Simulation summary

Formula  Space group  Method  Remark  Result  experimental value
CoAu3  R-3m  OFR2  -  mean density of states in a window of roughly ±0.2 eV centred on E_F 0.578 states/eV per atom; mean Fermi speed 5.252 10⁵ m/s; spin polarization ratio near the Fermi energy -51.22 %; maximum local spin moment 1.979 Bohr magnetons  -
LaTiPd₂  P4/mmm, tetragonal  r2SCAN  -  E_f -0.59 eV/atom  -
ZrRhCuSi2  I-4m2  PBEsol  -  mean atomic volume 14.5 Å³ per atom  -
YGaO₂Se  P4mm, tetragonal  PBEsol  without LO-TO splitting  maximum zone-center phonon frequency (no LO-TO splitting) 530 cm^-1  -
Li₂CdSnSe₂Te₂  C2, monoclinic  LDA  -  mean atomic volume 27.6 Å³ per atom  -
ZrNbN2  P4/mmm  PBEsol  -  mean atomic volume 11.1 Å³ per atom  -
Te  P3₂21, trigonal  r2SCAN+D3(BJ)  without LO-TO splitting  maximum zone-center phonon frequency (no LO-TO splitting) 181 cm^-1  Te (crystalline tellurium, P3121): highest zone-centre phonon = 142 cm⁻¹ (Raman scattering)
orthorhombic BiVO₄  -  r2SCAN+D3(BJ)  -  frequency of the lowest Γ-point optical mode (negative values denote imaginary frequencies) 25.42 cm^-1; ε_∞ (isotropic average) 5.726; directionally averaged long-wavelength refractive index 2.393  refractive index = 2.41 (pucherite, orthorhombic, at 671 nm, least principal value, lithium line)